DFT results

- AuOF in P2₁/c: HSE06 calculated smallest direct gap 2.44 eV
- K2La2Ti3O10 in I4/mmm: HSE06 calculated smallest direct gap 3.76 eV
- PbHfO3 in I4/m: HSE06 calculated smallest direct gap 3.42 eV [experiment: PbHfO3 (perovskite, Pbam): band gap 3.4 eV (optical measurement)]
- MgSnCl6 in R-3: r2SCAN+rVV10 calculated smallest direct gap 2.89 eV
- ordered Ba₀.₅Sr₀.₅HfO₃ in I-42m: HSE06 calculated smallest direct gap 5.50 eV
- NaLuO₂ in R-3m: HSE06 calculated smallest direct gap 5.59 eV
- TlZnCl₃ in P2₁2₁2₁: HSE06 calculated smallest direct gap 5.36 eV
- HgSnF₆ in R-3: HSE06 calculated smallest direct gap 4.51 eV